wurtzite MgTe (space group P63mc), (10-10) surface, 4.0 Å film by SevenNet-0 (machine-learned potential) → E_surf 0.24 J/m2
MoVSeTe3 (space group #156), P_Te (site 1 of 3), site fraction 1/12 by r2SCAN+D3(BJ) (remark: doubtful: the average over energy may be far from the value at the Fermi level itself, and can even change the other way) → electronic density of states near the Fermi level (within about 0.4 eV) 0.356 states/eV per atom
6H-zinc sulphide, neutral V_Zn (site 3 of 3), cell size N_atoms = 36 by B3LYP (remark: doubtful) → cell spin magnetic moment 0.500 Bohr magnetons, maximum local spin moment 0.197 Bohr magnetons
PbSnSe2Te (space group #160), 2D slab, thickness of 2 layers by rev-vdW-DF2 → avg. NN distance r_NN 2.855 Å, height difference Δz between the highest and lowest atoms 17.55 Å, mean interlayer d-spacing 10.00 Å
In3Al4GaAs8 (space group #38) by HSE03 → calculated band gap 1.65 eV
Cu3Sn, (0001) film, about 9 Å thick, with Au for the outermost Sn by DFT-LDA (remark: doubtful) → electronic density of states near the Fermi level (within about 0.2 eV) 0.272 states/eV per atom
BiSbSTe2 (space group #160), 2D slab, thickness of 3 layers by PBEsol+D3 (remark: doubtful) → IP 4.79 eV
TiSiC2 (space group Cm), As substituting for C (site 3 of 10), 1 in 20 by r2SCAN+D3(BJ) (remark: doubtful: it includes the strain energy of another functional's geometry) → substitution energy E_sub 2.50 eV
beta-germanium nitride (space group #176), (0001)-oriented surface, 6.2-Å-thick slab by DFT (PBEsol) → IP 6.26 eV
chalcopyrite cadmium germanium arsenide (space group #122), (1 1 0)-oriented surface, 8.4-Å-thick slab by DFT (PBEsol) → E_vac − E_CBM 4.43 eV
Sb2SSeTe, neutral V_Te (6-fold site) in a sheet, cell size N_atoms = 20 by DFT (PBEsol) (remark: doubtful) → IP 5.05 eV
CaPd2P2 (space group #139) by DFT (PBEsol) → a 4.116 Å, unit-cell parameter c 9.618 Å, mass per unit volume 6.418 g/cm3, avg. NN distance r_NN 2.468 Å, shortest interatomic distance 2.173 Å; vs experiment: a = 4.147 Å (ThCr2Si2 type, X-ray powder diffraction)
HfSnS2Se2 (space group #10), 2D slab, 1-layer slab by PET-OMAD-S+D3(BJ) (machine-learned potential) → formation energy from the elements -0.79 eV/atom
θ-Al2O3 (space group C2/m), (100) surface, 17.4 Å film by DFT (r2SCAN) → E_vac − E_CBM 1.89 eV; vs experiment: Al2O3 (amorphous): electron affinity = 3 eV
InGaSeTe (space group #8), 2D slab, thickness of 2 layers by PBE+D3(BJ) → E_vac − E_CBM 4.26 eV
C40 niobium disilicide, (0001)-oriented surface, 8.8-Å-thick slab by DFT (r2SCAN) → workfunction 3.98 eV; vs experiment: NbSi2 (P6222): work function = 4.2 eV
manganese phosphide (MnP) (space group #62) by DFT (PBE) → calculated band gap 0.00 eV; vs experiment: band gap = 0 eV (a metal, no gap)
Al2AsSb (space group P3m1), (11-20) surface, 10.4 Å film by PET-MAD-S 1.6 (machine-learned potential) → E_surf 0.59 J/m2
NbMoS4 (space group #8) by DFT-LDA → electronic density of states near the Fermi level (within about 0.2 eV) 0.494 states/eV per atom
corundum-type gallium(III) oxide, (0001)-oriented surface, 4.5-Å-thick slab by r2SCAN+D3(BJ) (remark: doubtful: it includes the strain energy of another functional's geometry) → E_surf 1.77 J/m2
GeCSi4 (space group #2) by PET-OMAD-S (machine-learned potential) → v_t (polycrystal) 4.523 km/s, Debye characteristic temperature from elastic data 585.4 K
In3GaP4 (space group #8), (0 1 0)-oriented surface, 6.1-Å-thick slab by r2SCAN+rVV10 → calculated smallest direct gap 1.059 eV; vs experiment: In0.75Ga0.25P (P63mc): band gap = 1.6 eV (nanostructure, 10 K, photoluminescence assigned to band-to-band emission)
GeSi15 (space group #156), P_Si (site 1 of 15), site fraction 1/45 by rSCAN (remark: doubtful: it includes the strain energy of another functional's geometry) → substitution energy E_sub 0.36 eV
NbSiC2 (space group #186), Ta_Nb, site fraction 1/8 by DFT-LDA → electronic density of states near the Fermi level (within about 0.4 eV) 0.381 states/eV per atom
cobalt blue (CoAl2O4), neutral V_O, cell size N_atoms = 56 by DFT (r2SCAN) → mean outward relaxation of the nearest neighbours around the defect -0.077 Å, maximum host-atom displacement Δr_max 0.340 Å
WMoSe4 (space group #59), 2D slab, 1-layer slab by HSE06@PBE → IP 5.32 eV
NbMo2WS3Se5 (space group Pm) by PBE+D3(BJ) → formation energy from the elements -0.81 eV/atom
SnSi2C3 (space group #8), Ga_Si (site 1 of 4), site fraction 1/8 by MACE-MPA-0 (machine-learned potential) → substitution energy E_sub 0.94 eV
CdPbSSe (space group #160), (11-20)-oriented surface, 6.1-Å-thick slab by HSE06@PBE → calculated smallest direct gap 2.826 eV
In2Ga3P5 (space group #160), (11-20)-oriented surface, 7.9-Å-thick slab by DFT-LDA → IP 5.42 eV
β-silicon nitride, O_N (site 2 of 2), site fraction 1/16 by PBE+D3 (remark: doubtful) → cell spin magnetic moment 0.110 Bohr magnetons, maximum local spin moment 0.005 Bohr magnetons
FeB-type hafnium monosilicide (space group #62), (1 0 0)-oriented surface, 6.8-Å-thick slab by rVV10 (remark: doubtful: it includes the strain energy of another functional's geometry) → E_surf 2.56 J/m2